DFT results

According to r²SCAN+rVV10, Zr2RuRh (Amm2, #38) has a DOS within ~0.4 eV of E_F of 0.483 states/eV per atom. According to DFT-r2SCAN, the (010) face of HgIn2PbCl4 (C2/m, #12) (thickness t = 4.3 Å) has a VBM depth below vacuum of 5.86 eV. According to DFT-r2SCAN, ZrNiSi (I4/mmm) has a cell volume per atom of 15.1 Å3/atom. According to EAM (force field), Fe3Co2Ni3 (P4mm, #99) (remark: without LO-TO splitting) has a top zone-centre optical mode of 309 cm⁻¹. At the MGGAC level, Pd substituting for Li in LiSb3O8 (P21/c) (1 in 4) (remark: doubtful: the moment doesn't fit the electron count, so bands are partly filled on this k-mesh) shows a cell spin magnetic moment of 1.935 Bohr magnetons and a maximum local spin moment of 1.552 Bohr magnetons. At the HISS+SOC level, a neutral Zn antisite on the Cd site (Zn_Cd) (site 3 of 6) in Cd6Zn2SSe7 (P3m1, #156) (48 atoms per supercell) shows a calculated largest E_g near the Fermi energy of 1.850 eV and a calculated HOMO-LUMO gap of 1.850 eV. According to DFT-r2SCAN, the (11-20) face of Sr2CuGa (R3m, #160) (thickness t = 4.3 Å) has an electron work function of 2.74 eV. At the r²SCAN+rVV10 level, a Ti-on-vanadium substitution (Ti_V) in strontium pyrovanadate (C2/m, #12) (substitution level 1/6) shows a calculated largest E_g near the Fermi energy of 3.053 eV and a calculated HOMO-LUMO gap of 0.588 eV. Experimentally, undoped Sr2V2O7 (P-1) has a band gap of 2.97 eV (powder, UV-visible absorption edge). According to MS0, Pd2Au2AgCu2 (C2/m) has a DOS within ~0.4 eV of E_F of 0.335 states/eV per atom. According to HSE12, the (11-20) face of ZnHfN2 (P3m1, #156) (thickness t = 9.7 Å) has a calculated E_g^dir of 3.441 eV. According to r²SCAN+D4, LiAg2PSe4 (I-42m, #121) has a median optical transition energy of 4.693 eV and a ΔH_mix relative to Li3PSe4 (I-42m) and Ag3PSe4 (I-42m) of 7.425 meV/atom. At the PET-OMat-S (machine-learned potential) level, Fe substituting for Ni in PtNiCu3 (C2) (1 in 7) shows a substitution energy of 0.16 eV. According to DFT-HSE06, LiTl2TiCl6 (P-3m1, #164) has a lattice parameter along the a axis of 7.116 angstrom, a lattice constant c of 6.119 angstrom, a calculated density of 4.184 g/cm3, a mean nearest-neighbour distance of 2.616 angstrom and a shortest interatomic contact of 2.420 angstrom. According to DFT-r2SCAN, a Sn-on-Bi substitution (Sn_Bi) in In2PBi (I-42d, #122) (substitution level 1/8) has a lattice parameter along the a axis of 6.363 angstrom, a lattice constant c of 12.41 angstrom, a mean distance between the dopant and its 4 nearest neighbours of 2.815 angstrom and a relative change in volume per atom of -0.415 %. According to DFT (LDA), the (110) face of Mg4Pt5Al (P4/mmm, #123) (thickness t = 8.3 Å) has an electron work function of 4.20 eV. At the DFT (LDA) level, a neutral Te vacancy (site 5 of 6) in a sheet of BiIn2SbTe6 (20-atom cell, from the pure elements) (remark: doubtful: it includes the strain energy of another functional's geometry) shows a formation energy E_f of 1.13 eV.